PdO2F [C2221], biaxially strained by +1.5% in the (010) plane by r²SCAN → V/N 11.8 Å^3/atom
intermetallic TiRuAl3 [P3m1] by PBEsol → V/N 16.7 Å^3/atom
magnesium tantalum oxide (Mg2Ta2O7) [C2/m] by MACE-MPA-0 (machine-learned potential) → V/N 14.1 Å^3/atom
carbonyl sulfide [R3m], 6 GPa by r2SCAN+D3(BJ)-ATM → V/N 15.3 Å^3/atom
intermetallic V2Re7 [P-3m1], biaxially strained by -2.4% in the (0001) plane by BLYP → V/N 14.9 Å^3/atom
hafnium zirconium vanadium nitride (HfZrVN2) [Cm] by PBEsol → V/N 12.5 Å^3/atom
pentaniobium trisilicide [I4/mcm], biaxially strained by -1.2% in the (110) plane by PBEsol → V/N 15.6 Å^3/atom [lab value: unstrained Nb5Si3 (I4/mcm): volume 15.91 Å³/atom (diffraction)]
titanium chromium nitride (Ti4CrN4) [I4/m], biaxially strained by +1.2% in the (001) plane by HISS (remark: doubtful) → V/N 10.4 Å^3/atom
C14H6Br2O2 [P-1] by HSE06+D3(BJ) → V/N 11.7 Å^3/atom [lab value: volume 11.91 Å³/atom (100 K, diffraction)]
Cs2SnI6 [Fm-3m] by optB88-vdW → V/N 45.2 Å^3/atom [lab value: volume 43.67 Å³/atom (293 K, diffraction)]
Nb2AuCuAg4Te8 [I-4m2] by PBEsol → V/N 29.7 Å^3/atom
tantalum niobium phosphide (TaNb2P3) [Immm], 3 GPa by r²SCAN → V/N 16.0 Å^3/atom